First-principles data

HfSiO4 (hafnium(IV) silicate) in Fmmm, -1.2% biaxial strain parallel to (100) by MACE-MPA-0 (machine-learned potential) => volume 23.7 Å³ per atom; vs measured: unstrained HfSiO4 (I41/amd): volume = 10.73 Å³/atom (diffraction)
NbTa2TiC4 in P2/m, -0.75% biaxial strain parallel to (001) by PET-MAD-S 1.6 (machine-learned potential) => volume 10.8 Å³ per atom
MgTe in Fm-3m by PBE => volume 27.5 Å³ per atom; vs measured: MgTe (P63mc): volume = 33.00 Å³/atom (diffraction)
MoSTe in R3m by PET-OMAD-S (machine-learned potential) => volume 20.4 Å³ per atom
monoclinic Nb6C5 by LAK => volume 12.7 Å³ per atom; vs measured: volume = 12.00 Å³/atom (diffraction)
Ti2BiLuO6 in P4/mmm, P = 2 GPa by r2SCAN => volume 11.8 Å³ per atom
Ga2In3As5 in Cm, -2% biaxial strain parallel to (100) by MACE-MPA-0+D3(BJ) (machine-learned potential) => volume 25.8 Å³ per atom
Zn3SiTe in Pmmm by LDA => volume 20.5 Å³ per atom